Calculated properties

crystal  symmetry  method  mean atomic volume [A^3/atom]  measured
Ru2CoNiGe4  Cm  DFT (r2SCAN)  14.1  -
ZnSnSbBi  R3m  DFT (PBEsol)  32.5  -
Rh3BSn  P4/mbm  DFT (PBEsol)  13.7  -
MnRu5Ga4  P4/mmm  PET-OMat-S (machine-learned potential)  13.8  -
Ti3AuAl2  Cmmm  DFT (r2SCAN)  16.1  -
Sr2La4Sn3O2  I4/mmm  DFT (PBEsol)  28.8  -
DyNbO4  C2/c  SevenNet-l3i5+D3(BJ) (machine-learned potential)  12.4  -
VW2  I4/mmm  PET-OMat-S (machine-learned potential)  15.2  -
PdSeI2  P-1  PET-MAD-S 1.6 (machine-learned potential)  31.6  -
Pd3AuSn6  R-3m  PET-OMAD-S (machine-learned potential)  21.7  -
LaIrIn2  Cmcm  DFT (r2SCAN)  23.4  -
CaAg2Se2  P-3m1  DFT (PBEsol)  22.2  -
ZrTiTe6  P-1  rVV10  29.5  -
BaPdS2  Cmcm  DFT (PBEsol)  24.7  -
CoFe  P-6m2  DFT (PBEsol)  9.8  CoFe (Pm-3m): volume 11.66 Å³/atom (diffraction)
BaPtGa  P4/nmm  SevenNet-l3i5 (machine-learned potential)  25.3  -
CuPtF6  R-3  DFT (PBEsol)  12.3  CuPtF6 (P-1): volume 12.28 Å³/atom (diffraction)
ZrGeO4  I41/a  DFT (r2SCAN)  10.5  volume 10.41 Å³/atom (diffraction)
AuBi  Fm-3m  SevenNet-l3i5 (machine-learned potential)  26.8  -
Mg5Rh6Bi  Cmmm  PET-OMAD-S (machine-learned potential)  15.2  -
La4HfTi2O12  R-3  MACE-MPA-0 (machine-learned potential)  13.0  -
K4LiCuAsSb  Cm  DFT (r2SCAN)  31.3  -
Pb2Sn2Se2STe  Amm2  r2SCAN+rVV10+SOC  28.0  -
CdSn5TeS5  Cm  SevenNet-l3i5 (machine-learned potential)  26.3  -
Ca2AsI  R-3m  hybrid DFT (HSE06)  31.3  volume 31.10 Å³/atom (diffraction)
Y4InGa3Al8  I4/mmm  MACE-MPA-0 (machine-learned potential)  19.9  -
CuHg2GaTe4  I-42m  DFT (PBEsol)  30.5  -
TiCo3  R-3m  DFT (PBEsol)  11.2  TiCo3 (Pm-3m): volume 11.38 Å³/atom (diffraction)
HfSe2  R-3m  PET-MAD-S 1.6+D3(BJ) (machine-learned potential)  25.4  -
CdAs2  Pna2_1  DFT (r2SCAN)  27.5  -
Pd2FePt3Co2Ni2  I4mm  DFT (PBEsol)  12.9  -
Sn4S7O  R3m  DFT (PBEsol)  22.0  -